{"compound": "In2PSb", "space_group": "R3m", "system": "biaxially strained by +2% in the (0001) plane", "method": "LDA (VWN)", "remark": "doubtful", "DOS near E_F (about ±0.2 eV) [states/eV per atom]": 0.076}
{"compound": "Y2ScInN4", "space_group": "P2/m", "method": "PBEsol", "remark": "without LO-TO splitting", "highest Γ-point phonon frequency [cm-1]": 573}
{"compound": "Co2V4Si5", "space_group": "Ibam", "method": "PBE", "unit-cell parameter a [Å]": 7.486, "unit cell dimension b [Å]": 15.18, "lattice parameter c [Å]": 4.783}
{"compound": "MnGa2Al", "space_group": "Fm-3m", "system": "using the MnPt2Al cell parameters", "method": "revPBE", "net spin moment [Bohr magnetons per atom]": 0.9}
{"compound": "cubic Laves phase YCo2", "space_group": "Fd-3m", "experiment": "volume 15.65 Å³/atom (diffraction)", "method": "MACE-MPA-0 (machine-learned potential)", "average volume per atom [A^3/atom]": 15}
{"compound": "NiAs-type CrTe", "space_group": "P63/mmc", "experiment": "ordered moment 2.45 μB (NiAs type, for Cr)", "method": "r²SCAN", "DOS near E_F (about ±0.2 eV) [states/eV per atom]": 0.379, "mean carrier speed at the Fermi energy [10⁵ m/s]": 4.038, "spin polarization near the Fermi level [%]": 99.88, "largest atomic spin magnetic moment [Bohr magnetons]": 3.944}
{"compound": "RhCo3Ni4Al8", "space_group": "P4/mmm", "system": "uniaxial [001] strain of -1.2%", "method": "PBEsol", "DOS near E_F (about ±0.4 eV) [states/eV per atom]": 0.507}
{"compound": "GdNi4Sn2", "space_group": "P42/mnm", "method": "PBE+U", "calculated gap between occupied and unoccupied bands at the sampled k-points (may overestimate the band gap, reported as 0 below 0.1 eV) [eV]": 0.00}